Simulation summary

* ZrMoSi₄ in P2, #3: revTPSS mean density of states in a window of roughly ±0.4 eV centred on EF 0.312 states/eV per atom
* MgCoO₂ in Pmn2₁, #31, ε_biax = -1% in the (010) plane: rigid-ion Morse (force field) average volume per atom 11.9 Å3/atom
* ordered W₀.₅Mo₀.₅Se₂, 2D sheet, uniaxial ΔL/L0 = +1.5% along the in-plane direction orthogonal to a shortest lattice vector: HSE06@PBE ionisation energy 5.36 eV
* Pb₃SSe₂ in Immm, #71: DFT-PBEsol calculated energy band gap 0.35 eV
* ReAg₂Cl₆ in R3̄, #148: DFT-PBE net magnetic moment μ 0.33 Bohr magnetons per atom
* ordered Sn₀.₅Ge₀.₅S₀.₂₅Se₀.₇₅ in Pm, #6, +3% equibiaxial strain in (001), other strain components zero: r²SCAN+rVV10 mh* (harmonic average over directions) 0.735 m_0, ΔE vs. the undeformed cell 11.58 meV atom⁻¹, ⟨σ∥⟩ (tension positive) 2.290 GPa
* Cu₃SbS₄ in I4̄3m, #217: DFT-PBEsol average volume per atom 16.6 Å3/atom [experiment: Cu3SbS4 (I-42m): volume = 19.55 Å³/atom (diffraction)]
* Ti₅C₂N₃ in C2/m, #12: GFN1-xTB (tight binding) frequency of the lowest Γ-point optical mode (negative values denote imaginary frequencies) 187.5 1/cm
* SnGeO4 in Cmmm: DFT-PBE maximum first-shell Ge–neighbour separation r_max 1.964 angstrom
* Mn₃Ni₆InGa₂ in P3̄m1, #164, ε_biax = +2.4% in the (0001) plane: DFT-r2SCAN mean density of states in a window of roughly ±0.4 eV centred on EF 0.573 states/eV per atom, spin polarization P close to the Fermi level -37.92 %, largest atomic spin magnetic moment 3.786 μ_B, ΔE vs. the undeformed cell 14.69 meV atom⁻¹, ⟨σ∥⟩ (tension positive) 7.345 GPa
* alpha-sodium hydroxide in Cmcm, #63, sheared by +1.8% between the [100] and [010] axes: HSE06@PBE calculated energy band gap 4.58 eV
* zirconium monoarsenide in P6₃/mmc, #194, starting model isostructural with NiAs: DFT-PBEsol average volume per atom 20.2 Å3/atom
* NaLiMnO₃ in Fdd2, #43: DFT-r2SCAN net magnetic moment μ 0.50 Bohr magnetons per atom
* In₃Ga₂AlSb₆ in Cm, #8: DFT-PBEsol heat of formation -0.08 eV atom⁻¹
* Sr2HfMnO6 in P4/mmm: DFT-PBEsol (remark: not the ground state) net magnetic moment μ 0.30 Bohr magnetons per atom
* Ga₇As₂Sb₅ in R3m, #160: PET-MAD-S 1.6 (machine-learned potential) average volume per atom 27.2 Å3/atom
* TiPtNi₂Si₄ in Pm, #6: PET-OMat-S (machine-learned potential) (remark: doubtful: it relaxed to a cell whose proportions differ from the given one's by over 8%) Voigt–Reuss–Hill shear modulus 52.21 GPa, polycrystalline Young's modulus (Hill) 140.2 GPa
* seifertite (silica) in Pbcn, #60: PET-MAD-S 1.6 (machine-learned potential) average volume per atom 7.7 Å3/atom [experiment: SiO2 (P3221): volume = 13.03 Å³/atom (diffraction)]
* IrO2 in P42/mnm, +1% biaxial strain in the (110) plane: optB88-vdW mean density of states in a window of roughly ±0.2 eV centred on EF 0.510 states/eV per atom
* ordered In₀.₅Ga₀.₅Sb in Cm, #8: DFT-PBEsol average nearest-neighbor distance at the 4-coordinate Sb site 2.736 angstrom
* lanthanum yttrium oxide in P3m1, #156, pressure: 7.5 GPa: PET-OMat-S (machine-learned potential) average volume per atom 14.4 Å3/atom
* Mg₂TiGeO₆ in R3, #146, +1% equibiaxial strain in (0001), other strain components zero: DFT-PBE average nearest-neighbor distance 1.929 angstrom, minimum distance from Mg to its nearest neighbors 2.071 angstrom, maximum first-shell Mg–neighbour separation r_max 2.213 angstrom
* NiIr in Fd3̄m, #227: MACE-MPA-0 (machine-learned potential) heat of formation 0.05 eV atom⁻¹
* GaAs in I4mm, at 1.5 GPa: r²SCAN+SOC total DOS at the Fermi energy 0.434 states/eV per atom, average Fermi velocity 7.970 10⁵ m/s
* zinc-blende gallium phosphide, ε_biax = +1.6% in the (001) plane: PBE+D3 frequency of the lowest Γ-point optical mode (negative values denote imaginary frequencies) 351.5 1/cm
* Ta₃As₅ in Pmmm, #47: DFT-PBEsol mean density of states in a window of roughly ±0.2 eV centred on EF 0.556 states/eV per atom
* K₃TaNb₂O₉ in Cmmm, #65: DFT-PBEsol lattice parameter along the a axis 5.639 angstrom, lattice constant b 16.92 angstrom, lattice constant c 3.987 angstrom, ρ 5.483 g/cm3, average nearest-neighbor distance 2.157 angstrom, minimum distance from Nb to its nearest neighbors 1.992 angstrom
* ordered Hf₀.₅Ti₀.₅O₂ in P2₁/c, #14, uniaxially strained by +1% along [100]: DFT-PBEsol ΔE vs. the undeformed cell 0.643 meV atom⁻¹, axial stress under uniaxial loading (tensile positive) 1.795 GPa
* Ba₃ZrHf₂O₉ in P4/mmm, #123: DFT-PBEsol ρ 7.731 g/cm3, average nearest-neighbor distance 2.247 angstrom, lattice parameter along the a axis 4.158 angstrom, lattice constant c 12.48 angstrom, average nearest-neighbor distance at the 6-coordinate Hf site 2.076 angstrom
* Hf₅ZrN₆ in P6̄m2, #187, pressure: 8 GPa: DFT (LDA) mean density of states in a window of roughly ±0.4 eV centred on EF 0.245 states/eV per atom
* PdPt₃ in P4/mmm, #123, at the lattice parameters of PdNi₃: SCAN mean density of states in a window of roughly ±0.2 eV centred on EF 1.013 states/eV per atom, average Fermi velocity 5.419 10⁵ m/s
* Hf₂ZrC₂N in I4mm, #107: DFT-PBE mean density of states in a window of roughly ±0.2 eV centred on EF 0.206 states/eV per atom, free-carrier plasma energy averaged over all directions 5.408 eV, free-carrier plasma energy in the ab plane 5.468 eV, c-axis Drude plasma frequency 5.287 eV, ρ × λ (directional average) 14.02 10⁻¹⁶ Ω m², (ρλ)_ab 13.73 10⁻¹⁶ Ω m²